Calculated properties

DFT-r2SCAN predicts that Zn2Ga2Sn2Sb5P (C2) has a formation energy of -0.12 eV/atom.
rVV10 gives 1T-SnSe2 (No. 164) (+0.75% uniaxial strain along [1-100]) a lowest optical phonon at the zone centre (negative if imaginary) of 118.1 cm⁻¹.
PET-OMAD-S (machine-learned potential) predicts that W5TiTa4 (No. 123) has a bulk modulus of 221 GPa.
DFT-PBEsol gives TaCu3S2Te2 (No. 35) (+3% uniaxial strain along [010], other dimensions held) an energy relative to the unstrained cell of 4.376 meV/atom and a uniaxial stress, positive in tension of 2.033 GPa.
DFT (LDA) gives LaGa3Al (I4mm) a formation energy of -0.49 eV/atom.
PBEsol+D4 gives InAlN2 (No. 115) (+3% uniaxial strain along [100]) (remark: without LO-TO splitting) a highest zone-center phonon frequency of 634 cm-1.
vdW-DF2 predicts that CIN (No. 160) (at 4 GPa) has a volume of 21.8 Å³/atom.
DFT-PBEsol predicts that In2CuAg3 (No. 6) has an elastic Debye temperature of 237.4 K.
AM05 predicts that Tl2HSeBr (No. 11) (remark: doubtful: it includes the strain energy of another functional's geometry) has a formation energy of -0.42 eV/atom.
DFT-HSE06 predicts that ZnCd3S3Te (No. 156) (+1.5% biaxial strain in the (0001) plane) has a computed band gap of 0.72 eV.
DFT-PBEsol gives KCs3I4 (No. 65) a formation energy of -1.68 eV/atom.
PET-OMat-S (machine-learned potential) gives NaBe4As3 (R-3m) (remark: without LO-TO splitting) a highest zone-center phonon frequency of 604 cm-1.
vdW-DF3-opt1 predicts that CsMg4PAs2 (P4/mmm) has a lowest optical phonon at the zone centre (negative if imaginary) of 47.38 cm⁻¹.
DFT-r2SCAN gives SrZrN2 (R-3m) (+3.6% biaxial strain in the (0001) plane) a volume of 15.5 Å³/atom.
DFT-r2SCAN predicts that MoTa2Ti (No. 216) (on the lattice of TiV2Mo) has a phonon-limited resistivity at 300 K of 14.7 μΩ cm.
optB88-vdW predicts that RuHf2 (No. 139) (remark: doubtful: it includes the strain energy of another functional's geometry) has a formation energy of -0.52 eV/atom.
DD-RSH-CAM predicts that scheelite-type MoCaO4 (No. 88) (+3% biaxial strain in the (110) plane, other dimensions held) has a computed band gap of 6.57 eV. Experiment gives unstrained MoCaO4 (tetragonal scheelite, I41/a) a band gap of 3.79 eV (powder, UV-vis diffuse reflectance).
MACE-MPA-0 (machine-learned potential) predicts that W2TiMoSi4 (Pm) has a volume of 14.3 Å³/atom.
PET-OMAD-S (machine-learned potential) gives MgPt5 (Cmmm) (+1.5% uniaxial strain along [100]) (remark: without LO-TO splitting) a highest zone-center phonon frequency of 292 cm-1.
DFT-r2SCAN gives eta-AuSn4 (Ccce) (+0.8% uniaxial strain along [001]) a longest distance from Au to its first shell of neighbours of 2.907 Å and a mean transverse strain of -0.223 %.
r2SCAN+D4 gives AlIn3As4 (No. 38) a computed smallest direct gap of 0.566 eV.
BEEF-vdW predicts that Cd2GaAlZn4Ba2 (No. 38) has a density of states within about 0.2 eV of the Fermi level of 0.535 states/eV per atom.
Stillinger-Weber (force field) gives ZnHg2CdTe4 (No. 6) a shear modulus (Hill average) of 17.21 GPa, a Young's modulus (Hill average) of 45.79 GPa, a highest zone-centre vibration of the computed cell of 253.8 cm⁻¹, an energy of mixing from Cd3ZnTe4 and Hg3ZnTe4 in the Pm structure of 0.040 meV/atom, a Poisson's ratio (Hill average) of 0.331 and a longitudinal speed of sound in a polycrystal of 3.119 km/s.
DFT-HSE06 gives Cd6SnS3Te4 (No. 8) (on the lattice of SnGe6S3Te4) a computed band gap of 0.00 eV.